crystal & space group & system & experimental value & method & remark & net magnetization [Bohr magnetons per atom] \\
\hline
NdLaBr4 & - & sheet, +3% biaxial strain in its plane & - & RPBE & - & 0.71 \\
MgHfFe2Pt2 & Imm2 & -1% biaxial strain in the (001) plane & - & GGA-PBE & - & 0.79 \\
V4Sb2O9 & Pbam & - & - & r²SCAN & - & 0.53 \\
NiAs-type manganese selenide & - & (0001) in-plane biaxial strain of +2% & - & GGA-PBE & - & 0.00 \\
F$_2$HfN$_2$V & Pm, no. 6 & [100]–[010] shear strain: +2.25% & - & HSE & - & 0.17 \\
C$_4$Cr$_3$Nb$_3$ & P4mm, no. 99 & external pressure of 2.5 GPa & - & GGA-PBEsol & doubtful & 0.08 \\
sodium ferrite & C2/m, no. 12 & -2% uniaxial strain parallel to [001] & unstrained NaFeO2 (R-3m): saturation moment per atom = 1.25 μB (in a saturating field, pulsed-field magnetization to 25 T) & GGA-PBEsol & - & 0.00 \\
WVS2Se2 & P-6m2 & - & - & rev-vdW-DF2 & - & 0.14 \\
inverse spinel iron(II,III) oxide & - & +2.4% biaxial strain in (001), no Poisson relaxation & unstrained Fe3O4 (Fd-3m): saturation moment per atom = 0.586 μB (approximate) & GGA-PBE & not the ground state; doubtful & 1.99 \\
CaCo$_5$Ni$_5$Ta & Cmm2, no. 35 & - & - & SCAN & - & 0.77 \\
Fe$_2$Ni$_3$Pt$_3$ & Pmmm, no. 47 & - & - & DFT-LDA & - & 1.15 \\
Cl$_6$CoCr & R3, no. 146 & - & - & DFT-LDA & - & 0.38 \\
GdPt3 & Pm-3m & on the lattice of GdIr3 & - & PBEsol+U & - & 1.75 \\
CrN$_3$NbTi & P3m1, no. 156 & - & - & revTPSS & - & 0.41 \\
MnRbTe$_2$ & I$\bar{4}$m2, no. 119 & (001) in-plane biaxial strain of +1.5% & - & DFT-LDA & - & 1.00 \\
PtSe$_8$SnV$_2$ & P3m1, no. 156 & - & - & rev-vdW-DF2 & - & 0.19 \\
CrHfN$_5$Ti$_3$ & I4mm, no. 107 & - & - & GGA-PBEsol & - & 0.23 \\
NdOI & P4/nmm & at 2 GPa & - & r²SCAN & - & 1.00 \\
AsCrPt & P$\bar{6}$2m, no. 189 & lattice fixed to that of CrNiAs & - & DFT-LDA & - & 0.94 \\
Mn4Al11 & P-1 & +1.2% biaxial strain in the (100) plane & - & GGA-PBE & - & 0.07 \\
CuMnSb & I$\bar{4}$m2, no. 119 & -2% uniaxial strain parallel to [110] & - & GGA-PBE & - & 0.00 \\
Rb4CuPBr3 & P-6m2 & - & - & RPBE & - & 0.00 \\
GaMo$_4$Se$_8$ & F$\bar{4}$3m, no. 216 & - & - & GGA-PBE & - & 0.00 \\
MgO$_6$ReSr$_2$ & Fm$\bar{3}$m, no. 225 & - & - & WC & - & 0.09 \\